At the DFT (r2SCAN) level, ZrPdPtSiGe in C222, orthorhombic (2/2 superlattice) shows a volume of 16.6 Å³/atom.

At the DFT-PBEsol level, Ir2In3 in P-3m1 shows a volume of 19.2 Å³/atom.

According to DFT (r2SCAN), Ti2TaMoGeSi in P4mm (1 + 1 superlattice) has a volume of 15.5 Å³/atom.

According to hybrid DFT (HSE06), Li2Lu2Pd2SiGe in R3m, rhombohedral (2/2 superlattice) has a volume of 16.2 Å³/atom.

According to PBEsol0, MgZnO2 in P4/mmm (1 + 1 superlattice) has a volume of 9.3 Å³/atom.

At the SevenNet-0 (machine-learned potential) level, Y10CP in R-3m (2 + 2 superlattice) shows a volume of 28.9 Å³/atom.

At the DFT (r2SCAN) level, Sr2Zn2In4SnPb in P4mm, tetragonal (1/1 superlattice) shows a volume of 27.1 Å³/atom.

According to DFT (r2SCAN), LaFe2Sn2 in I4/mmm, tetragonal has a volume of 22.1 Å³/atom.

According to vdW-DF3-opt1, NbGeO4 in Cmmm, orthorhombic (1/1 superlattice) has a volume of 10.7 Å³/atom.

According to DFT-PBEsol, CoNiCuAl3 in Pmmm, orthorhombic (1/1 superlattice) has a volume of 11.9 Å³/atom.

At the PET-MAD-S 1.6 (machine-learned potential) level, Ta2Ti2WRu3 in P4mm, tetragonal (2/2 superlattice) shows a volume of 15.6 Å³/atom.

According to DFT-PBEsol, TiRh2Si in I4/mmm, tetragonal has a volume of 13.4 Å³/atom.

According to EAM (force field), CuAu-type NiPt has a volume of 12.6 Å³/atom.

At the BEEF-vdW level, Ti2MoCu in P4/mmm shows a volume of 15.4 Å³/atom.

At the DFT-PBEsol level, MgZnSi in Pmmn, orthorhombic (2/2 superlattice) shows a volume of 18.7 Å³/atom.

At the optPBE-vdW level, Fe3Al in Pm-3n shows a volume of 12.1 Å³/atom.

At the AM05 level, Rb2CuAuC4 in P4/mmm, tetragonal (1/1 superlattice) shows a volume of 26.0 Å³/atom.

According to DFT (r2SCAN), LaYAl2O6 in P4/mmm, tetragonal (2/2 superlattice) has a volume of 10.4 Å³/atom.

According to PET-OMat-S (machine-learned potential), FeCo4Pt in Amm2, orthorhombic has a volume of 11.9 Å³/atom.

At the AM05 level, TiAlB4 in P6/mmm, hexagonal (2/2 superlattice) shows a volume of 8.4 Å³/atom.

At the DFT-PBEsol level, Zr8MnNi in C2/m (2 + 2 superlattice) shows a volume of 19.7 Å³/atom.

According to DFT-PBEsol, Zn2SiGeP4 in Pc, monoclinic (2/2 superlattice) has a volume of 19.4 Å³/atom.

According to hybrid DFT (HSE06), Rb2SrCaAsP in Pmm2, orthorhombic (1/1 superlattice) has a volume of 36.4 Å³/atom.

At the DFT-PBEsol level, Pt10SnPb in Pmmm, orthorhombic (1/1 superlattice) shows a volume of 16.0 Å³/atom.

Experimentally, GaN (P63mc) has a volume of 11.52 Å³/atom (diffraction). According to DFT (LDA), zinc blende gallium nitride has a volume of 11.1 Å³/atom.

According to DFT-PBEsol, IrIn2Sn2 in Aea2, orthorhombic (1/1 superlattice) has a volume of 23.1 Å³/atom.

As measured, W (Im-3m) has a volume of 15.85 Å³/atom (298 K, diffraction). According to DFT-PBEsol, α-tungsten has a volume of 15.7 Å³/atom.

In the lab, CdO (Fm-3m) shows a volume of 12.94 Å³/atom (diffraction). At the DFT-PBEsol level, B1 cadmium oxide shows a volume of 12.9 Å³/atom.

At the PET-OMat-S (machine-learned potential) level, La4Au3Ga in Pmm2, orthorhombic shows a volume of 28.0 Å³/atom.

At the PET-OMat-S (machine-learned potential) level, Ir2SnPb in P-6m2, hexagonal shows a volume of 20.8 Å³/atom.

At the hybrid DFT (HSE06) level, Ba2Mg4Au2ZnCd in P4mm (2 + 2 superlattice) shows a volume of 26.9 Å³/atom.

At the MACE-MPA-0 (machine-learned potential) level, AgAuAl2 in Pm, monoclinic (3/3 superlattice) shows a volume of 17.3 Å³/atom.